First-principles data

Within DFT (LDA), NbRuCoAl [F-43m] is found to have an average DOS within approximately ±0.2 eV of the Fermi level of 0.823 states/eV per atom, a ⟨v_F⟩ of 2.444 10⁵ m/s, a spin polarization near E_F of 26.40 % and a maximum local spin moment of 0.541 Bohr magnetons.

Ba3Sr5Mg intermetallic [#44] (+0.75% equibiaxial strain in (010)) was studied in DFT (PBEsol), where its mean atomic volume equals 49.9 Å³/atom.

ordered Hf0.5Ti1.5N [#99] was studied in DFT (PBEsol), where its mean atomic volume equals 12.8 Å³/atom.

Ta5W3N6 (tantalum tungsten nitride) [#12] was studied in DFT (r2SCAN), where its mean atomic volume equals 11.4 Å³/atom.

Ba2TiSnO6 (barium titanium tin oxide) [#123] (uniaxially strained by -0.75% along [001]) was studied in DFT (PBEsol), where its E(ε) − E(0) equals 0.662 meV/atom and its axial stress under uniaxial loading (tensile positive) equals -1.953 GPa.

Within PBEsol+DMFT, MnAu4Cd3 [I4/mmm] (on the lattice of MnAu4Zn3) is found to have a maximum dynamically screened moment of a d shell in the paramagnetic state of 3.503 Bohr magnetons and a maximum instantaneous local moment of a d shell of 3.627 Bohr magnetons.

Mg2Fe2OTe3 [#115] (moments aligned ↑↑↓↓) was studied in N12, where its maximum local spin moment equals 2.568 Bohr magnetons and its energy relative to the FM-initialized state equals -88.76 meV per Fe atom.

Within DFT (r2SCAN), Ga4BSbAs4 [#44] is found to have a ρ of 5.389 g/cm3, a mean nearest-neighbour distance of 2.393 Å, a cell length a of 3.935 Å, a unit cell dimension b of 3.941 Å, a c-axis length of 28.26 Å and an avg. NN distance at the Sb site (4 neighbors) of 2.459 Å.

AgCrTeF2 [P4/mmm] (spins up-up-down) was studied in WC (remark: doubtful), where its ΔE relative to the FM-initialised state equals 52.66 meV per Cr atom.

inverse Heusler Fe2CoSi [F-43m] was studied in optB88-vdW, where its magnetic moment equals 1.23 μ_B/atom. In experiments on it, the saturation moment per atom is 1.3 μB (polycrystal, 1.8 K, SQUID magnetometry).

In5N2As2Sb [#160] was studied in vdW-DF-cx (remark: doubtful: it includes the strain energy of another functional's geometry), where its enthalpy of formation equals 0.10 eV per atom.

Within DFT (r2SCAN), NiTi2Ge2 (nickel titanium germanide) [#12] is found to have an enthalpy of formation of -0.64 eV per atom.

Within DFT (r2SCAN), La2C2As4ClF [#6] is found to have a hole effective mass (harmonic mean over directions) of 0.503 m_0.

Within DFT (LDA), Y3Ni4Si4 (yttrium nickel silicide) [#71] is found to have a calculated electronic band gap of 0.00 eV.

Within WC, ZnSe (zinc(II) selenide) (shear strain of +3.6% between the [110] and [001] directions) is found to have a calculated electronic band gap of 1.20 eV. In experiments on unstrained ZnSe (F-43m), the band gap is 2.67 eV (300 K, direct).

Within DFT (r2SCAN), Cd2HgZnS4 (cadmium mercury zinc sulfide) [#6] (-3% equibiaxial strain in (001)) is found to have a cell length a of 6.477 Å, a unit cell dimension b of 3.941 Å, a c-axis length of 7.322 Å, a ρ of 5.500 g/cm3, a mean nearest-neighbour distance of 2.424 Å and a d_min(Hg–first shell) of 2.510 Å.

CoPt5 intermetallic [#123] was studied in DFT (LDA) (remark: doubtful), where its magnetocrystalline anisotropy energy (positive for an easy axis) equals 0.161 meV/atom and its MAE per unit volume (positive for easy-axis anisotropy) equals 1.801 MJ/m³.

Cs2AlH5 (cesium aluminum hydride) [#123] was studied in DD-r²SCANH, where its calculated E_g (direct) equals 5.033 eV.

Within DFT (PBEsol), cesium sodium scandium chloride double perovskite (remark: doubtful: the result may have an error that comes from the set-up or the analysis) is found to have an electron effective mass of 2.71 m_0.

Au5Zn intermetallic [#189] was studied in DFT (r2SCAN), where its enthalpy of formation equals -0.07 eV per atom.

Fe5MnPd4 intermetallic [#65] was studied in DFT (PBEsol), where its average DOS within approximately ±0.2 eV of the Fermi level equals 0.898 states/eV per atom, its spin polarization near E_F equals -49.93 % and its maximum local spin moment equals 3.274 Bohr magnetons.

Within vdW-DF3-opt1, PbSi4C4Sn [#8] is found to have a calculated electronic band gap of 0.00 eV.

La2Zn5In3 intermetallic [#115] was studied in PET-OMat-S (machine-learned potential), where its lowest Γ-point phonon frequency excluding acoustic modes (imaginary reported as negative) equals 25.49 cm^-1.

MgCoIr2B (magnesium cobalt iridium boride) [#123] was studied in PET-OMat-S (machine-learned potential), where its mean atomic volume equals 13.2 Å³/atom.